Compound, Symmetry, Theory, Remark, Result, experimental value
CdBr2Cl3, P-1, HSE06, -, calculated direct gap Eg^dir 1.87 eV; calculated band gap in the presence of spin-orbit coupling 1.81 eV, -
ErH6B, Pban, r2SCAN+rVV10, 4f levels left out, calculated direct gap Eg^dir 0.62 eV, -
Mg2P3I, R-3m, HSE06, -, calculated direct gap Eg^dir 2.72 eV; calculated band gap in the presence of spin-orbit coupling 2.70 eV, -
CoGeS3, P42/mnm, HSE06, -, calculated direct gap Eg^dir 3.02 eV, -
ZrSn2O4, C2/m, HSE06, -, calculated direct gap Eg^dir 2.52 eV; calculated band gap in the presence of spin-orbit coupling 2.17 eV, -
GaO, Pnma, HSE06, -, calculated direct gap Eg^dir 3.68 eV, -
AgCs3Te, P4/nmm, r²SCAN, -, calculated direct gap Eg^dir 1.55 eV, -
V3NbO10, P-4m2, HSE06, -, calculated direct gap Eg^dir 2.61 eV, -
MgMn2Te3, I4/mmm, HSE06, -, calculated direct gap Eg^dir 1.18 eV; calculated band gap in the presence of spin-orbit coupling 0.74 eV, -
Pt2K2Rb7C4I5, P2_1/m, HSE06, -, calculated direct gap Eg^dir 1.63 eV, -
TlCd5O(OH)6F5, P1, r2SCAN+rVV10, -, calculated direct gap Eg^dir 1.48 eV, -
alpha-VAgO3, C2/c, HSE06, -, calculated direct gap Eg^dir 3.18 eV; calculated band gap in the presence of spin-orbit coupling 3.13 eV, -
Cs2Fe2HfO11P2, P321, HSE06, -, calculated direct gap Eg^dir 4.58 eV; density 4.31 g/cc; energy relative to the most stable decomposition products 52 meV atom⁻¹, -
Mg3SbP, P2_12_12, r2SCAN+rVV10, -, calculated direct gap Eg^dir 1.55 eV, -
PbBa4C3, C2/m, HSE06, -, calculated direct gap Eg^dir 0.53 eV, -
cristobalite-type BPO4, I-4, HSE06, -, calculated direct gap Eg^dir 9.76 eV, -
Ru2SiO6, R-3, r²SCAN, -, calculated direct gap Eg^dir 0.59 eV, -
CuLu3O5, R-3, r²SCAN, -, calculated direct gap Eg^dir 1.00 eV, -
Be4SiN4, Cm, HSE06, -, calculated direct gap Eg^dir 5.69 eV, -
VSr3O5, Pnma, r2SCAN+U, -, calculated direct gap Eg^dir 1.60 eV, -
ScAg2SbO5, C2/c, r2SCAN+rVV10, -, calculated direct gap Eg^dir 1.74 eV, -
Cu5O4F, P-1, r²SCAN, -, calculated direct gap Eg^dir 0.46 eV, -
GaMg3N3, C2/m, HSE06, -, calculated direct gap Eg^dir 2.72 eV, -
AlPS4, I-4, HSE06, -, calculated direct gap Eg^dir 3.77 eV, -
Mg7Mn2V3O12, P-1, r2SCAN+U, -, calculated direct gap Eg^dir 2.10 eV, -
Y2SrSe4, P2/c, r²SCAN, -, calculated direct gap Eg^dir 2.17 eV, -
Sr2SiO4, I4/mmm, r²SCAN, -, calculated direct gap Eg^dir 5.18 eV, -
W2CsO2N3, P321, HSEsol, -, calculated direct gap Eg^dir 3.34 eV; density 6.05 g/cc, -
RaLiCl3, Pnma, r2SCAN0, -, calculated direct gap Eg^dir 7.70 eV; density 4.50 g/cc; energy relative to the most stable decomposition products 12 meV atom⁻¹, -
W2TiO7, P-1, HSE06+D3, -, calculated direct gap Eg^dir 0.44 eV; density 8.05 g/cc, -
β-BiAgSe2, -, HSE06, -, calculated direct gap Eg^dir 1.37 eV; calculated band gap in the presence of spin-orbit coupling 0.36 eV, BiAgSe2 (P-3m1): band gap = 0.6 eV (at an unstated temperature)
VI3, P6_3/mcm, r2SCAN+U+rVV10, -, calculated direct gap Eg^dir 0.60 eV, -